Simulation summary

Al<sub>3</sub>Pd<sub>4</sub>Zr [R-3m], tantalum substituting for zirconium, substituted fraction x = 1/4
functional: HISS
average DOS within approximately ±0.4 eV of the Fermi level: 0.351 states/eV per atom

Tl<sub>2</sub>SeI<sub>4</sub> [I4/mmm], (101) surface, 11.7 Å thick film
functional: HISS
EA: 3.61 eV

Sc<sub>6</sub>O<sub>5</sub> [C2/m], (010) surface, 9.4 Å thick film
functional: HSE06 hybrid DFT
computed energy band gap: 0.00 eV

ZrScMg [P4/nmm]
functional: HSE06 hybrid DFT
computed energy band gap: 0.00 eV

In<sub>5</sub>NiPd<sub>4</sub> [P4/mmm]
functional: DFT (PBEsol)
average DOS within approximately ±0.2 eV of the Fermi level: 0.356 states/eV per atom

Nb<sub>5</sub>Te [Cmmm], neutral tellurium-site vacancy, 24-atom simulation cell, Nb-rich chemical potentials
functional: DFT (PBEsol)
energy of formation: 2.90 eV

Hf4SbAs2P [P-6m2], (11-20) surface, 3.8 Å film
functional: MACE-MPA-0 (machine-learned potential)
surface energy γ: 0.99 J/m²

SrMg11Ni [C2/m], neutral Ni vacancy, 52-atom cell, from the pure elements
functional: SevenNet-l3i5 (machine-learned potential)
energy of formation: 0.70 eV

AlTi<sub>2</sub>Sr<sub>3</sub>O<sub>9</sub> [P-3m1], neutral oxygen-site vacancy (next to 2 Ti), 45-atom supercell, elemental reference states
functional: BEEF-vdW
remark: doubtful: it includes the strain energy of another functional's geometry
energy of formation: 0.16 eV

ceria (CeO2) [Fm-3m], (111) surface, 15.6 Å film
functional: r2SCAN+SOC
ionization energy: 6.56 eV
experiment: CeO2 (Fm-3m): ionisation energy = 7.55 eV (film, (111) face, photoelectron spectroscopy)

CrB-type niobium monoboride [Cmcm], (100) surface, 8.2 Å thick film
functional: r2SCAN+D3(BJ)-ATM
workfunction: 4.00 eV
experiment: NbB (Cmcm): work function = 3.58 eV (extrapolated to 0 K from linear high-temperature dependence)

SnGaBaSb<sub>3</sub> [P2<sub>1</sub>/m], (010) surface, 4.5 Å thick film
functional: r2SCAN meta-GGA
EA: 3.27 eV

CdSn7O8 [Amm2]
functional: r2SCAN+D3(BJ)
lattice constant a: 3.775 Å
b-axis lattice constant: 7.632 Å
c lattice constant: 18.98 Å

Ti2NbSb [P4/mmm], (110) surface, 7.3 Å film
functional: r2SCAN meta-GGA
surface energy γ: 1.46 J/m²

PtScMg [P31m], cadmium substituting for magnesium, substituted fraction x = 1/9
functional: r2SCAN+SOC
remark: doubtful: it includes the strain energy of another functional's geometry
energy of substitution: 0.31 eV

AgAuLaGe<sub>2</sub> [I-4m2], (100) surface, 4.4 Å thick film
functional: r2SCAN+SOC
workfunction: 3.93 eV

Ga<sub>2</sub>Sr<sub>2</sub>BaSi<sub>2</sub>, (010) slab, approximately 12 Å thick, indexed in the ordered unit cell, with La on the outermost Ba sites
functional: HISS
average DOS within approximately ±0.2 eV of the Fermi level: 0.396 states/eV per atom

SrSnO3 [Imma], P substituting for O (4-fold site), 16.7% P
functional: DFT (PBEsol)
net spin magnetisation per cell: 0.999 μB
largest single-site spin moment (m<sub>max</sub>): 0.492 μB

ordered Cd<sub>0.25</sub>Zn<sub>0.75</sub>S<sub>0.5</sub>Te<sub>0.5</sub> [P3m1], (11-20) surface, 6.2 Å thick film
functional: DFT (PBEsol)
surface energy γ: 0.33 J/m²

Mg3Ag12Al [P4/mmm], neutral Mg vacancy (site 2 of 2), 32-atom cell
functional: DFT (PBEsol)
average DOS within approximately ±0.4 eV of the Fermi level: 0.289 states/eV per atom

In2PbF4 [I4/mmm], sheet, 3 layers
functional: HISS+SOC
ionization energy: 4.86 eV

CoMn<sub>2</sub>Ge [F-43m], bismuth substituting for cobalt, substituted fraction x = 1/8
functional: DFT-LDA
remark: doubtful
average DOS within approximately ±0.4 eV of the Fermi level: 1.253 states/eV per atom
spin polarization ratio near the Fermi energy: -8.16 %
net spin magnetisation per cell: 41.52 μB
largest single-site spin moment (m<sub>max</sub>): 2.808 μB

AlNi<sub>4</sub>, (001) slab, approx. thickness 7 Å, Mo instead of the outermost Al
functional: r2SCAN meta-GGA
average DOS within approximately ±0.2 eV of the Fermi level: 1.010 states/eV per atom

Pb<sub>2</sub>BaBr<sub>3</sub>I<sub>3</sub> [P-6]
functional: DFT-LDA
harmonic mean of the directional hole effective masses: 0.676 mₑ

wolframite-type scandium tantalate [P2/c], iridium substituting for tantalum, Ir doping level: 12.5%
functional: r2SCANh
computed largest energy gap near the Fermi level: 2.129 eV
computed electronic gap between occupied and empty levels: 1.395 eV
net spin magnetisation per cell: 2 μB
largest single-site spin moment (m<sub>max</sub>): 0.966 μB

Pd<sub>2</sub>Pt<sub>8</sub>Rh [C2/m], (100) surface, 6.8 Å thick film
functional: r2SCAN meta-GGA
surface energy γ: 1.92 J/m²

InAu<sub>6</sub>Ag<sub>2</sub>Sb [C2]
functional: optB86b-vdW
average DOS within approximately ±0.4 eV of the Fermi level: 0.276 states/eV per atom

Ti2Al5 [C2/m], (100) surface, 17.0 Å film
functional: DFT (PBEsol)
average DOS within approximately ±0.2 eV of the Fermi level: 0.726 states/eV per atom

L12 Ni<sub>3</sub>Ge, antimony substituting for nickel, substituted fraction x = 1/24
functional: v2-sregTM
remark: doubtful: the average over energy may be far from the value at the Fermi level itself, and can even change the other way
average DOS within approximately ±0.4 eV of the Fermi level: 0.638 states/eV per atom

TaSi2 [P3212], Y substituting for Ta, 1 in 9
functional: DFT (PBEsol)
average DOS within approximately ±0.4 eV of the Fermi level: 0.273 states/eV per atom

Mg<sub>3</sub>CaF<sub>8</sub> [Pm-3m]
functional: rSCAN
harmonic mean of the directional hole effective masses: 1.893 mₑ

CrCs<sub>2</sub>F<sub>6</sub> [Fm-3m], (110) surface, 12.6 Å thick film
functional: r2SCAN meta-GGA
geometric slab thickness excluding atomic radii: 11.88 Å